DFT results

ZrBeC (P63/mmc)
functional: r2SCAN
density: 5.99 g/cm³
energy above competing phases: 71 meV/atom
cohesive energy: 6.34 eV/atom
states at Fermi level: 0.11 per eV per atom

K2Cd(N3)4 (P-4)
functional: r2SCAN
formation energy: 0.14 eV/atom

K2PtP2 (Cmcm), compare: mixture
functional: PBEsol
band gap in PBEsol: 0.43 eV

NbC (columbium carbide) (P-6m2)
functional: r2SCAN
density: 7.48 g/cm³
energy above competing phases: 438 meV/atom
cohesive energy: 7.23 eV/atom
states at Fermi level: 0.48 per eV per atom
lab value: NbC (B1, Fm-3m): cohesive energy 1570 kJ/mol; NbC (face-centred cubic, Fm-3m): density 7.8 g/cm³

RbNi(SeH)Se (Fmm2)
functional: HSE06
computed least direct gap: 1.42 eV

Rb2MgZnBr6 (P4/m)
functional: r2SCAN
magnetic moment: 0.00 μB/atom

LiNbIrGa (F-43m)
functional: PBE
density: 10.28 g/cm³
energy above competing phases: -142 meV/atom
cohesive energy: 5.23 eV/atom

RhGa3 (Cmcm)
functional: r2SCAN
volume: 15.6 Å³/atom
lab value: RhGa3 (Cmc21): volume 15.56 Å³/atom (diffraction)

Ca4MnO5 (R-3m)
functional: HSE06
formation energy: -2.76 eV/atom

MgNi2B2 (C2/c)
functional: r2SCAN
computed band gap: 0.00 eV

CuNiO2 (P63/mmc)
functional: r2SCAN
formation energy: -0.94 eV/atom

KAgO2 (Cmcm)
functional: r2SCAN
computed least direct gap: 1.75 eV

MoKrI3 (P-31m)
functional: r2SCAN+rVV10
density: 4.38 g/cm³
energy above competing phases: 37 meV/atom
cohesive energy: 2.36 eV/atom

KAgNb2O6 (R3m)
functional: r2SCAN
magnetic moment: 0.00 μB/atom

CoFeF6 (R-3)
functional: HSE06
largest atomic moment: 4.09 μB
magnetisation: 0.11 T

ZrTaSi (I4/mmm)
functional: PBE
formation energy: -0.72 eV/atom

BeIn2S4 (I-4)
functional: TASK
computed excess of the least direct gap over the band gap in TASK: 0.00 eV

Pt7ZnSi (Amm2)
functional: r2SCAN
volume: 15.2 Å³/atom

Th4Pa3Rh3 (P63mc)
functional: r2SCAN
shear modulus: 26.9 GPa
Young's modulus: 73.4 GPa

KBiFe2O5 (Cmc21)
functional: HSE06+D3
formation energy: -1.60 eV/atom

Cr2Se3 (R-3c)
functional: r2SCAN
formation energy: -0.82 eV/atom
lab value: Cr2Se3 (phase not stated): formation enthalpy -268 kJ/mol, or -0.556 eV/atom (derived from transport rate data, chemical transport rates)

LuTiVB6 (P6/mmm)
functional: r2SCAN
bulk modulus: 240 GPa

pyrochlore yttrium dititanate
functional: HSE06
computed band gap: 4.50 eV

Sr2MnCrO6 (Cm)
functional: r2SCAN+U
largest atomic moment: 2.51 μB
magnetisation: 0.00 T
lead of parallel spins over the best other order: -47 meV per magnetic atom

ScFePd2 (I4/mmm)
functional: PBE
largest atomic moment: 3.03 μB
size of the spin polarisation at Fermi level: 61 %

CsAsS2 (Cc), start: r²SCAN
functional: G0W0@r2SCAN
least direct gap by G0W0 from r2SCAN: 4.36 eV
excess of the least direct gap over the band gap by G0W0 from r2SCAN: 0.12 eV

TiNF (Pmmn)
functional: HSE06
computed least direct gap: 1.72 eV
density: 3.54 g/cm³

MnTeO3 (Pnma)
functional: r2SCAN+U
density: 5.83 g/cm³
energy above competing phases: 38 meV/atom

TiV2Ge3Sb3 (P4/nmm)
functional: r2SCAN
formation energy: -0.26 eV/atom

Zr2AlGe2 (Pmmn)
functional: r2SCAN
formation energy: -0.68 eV/atom

Fe2ClF5 (I41md)
functional: r2SCAN+U
magnetic moment: 0.00 μB/atom

U4CPS2 (R-3m)
functional: HSE06
computed band gap: 0.00 eV